* zirconium chloride ZrCl2 (P63/mmc): r2SCAN+rVV10 volume 21.4 Å³ per atom [experiment: ZrCl2 (R3m): volume 21.33 Å³/atom (diffraction)]
* Cs16PbHg7I8Br24 (Cm): HSEsol volume 43.0 Å³ per atom
* sphalerite ZnTe: r2SCAN meta-GGA volume 28.6 Å³ per atom [experiment: volume 28.08 Å³/atom (diffraction)]
* scandium titanium nitride ScTiN2 (R-3m): r2SCAN meta-GGA volume 10.3 Å³ per atom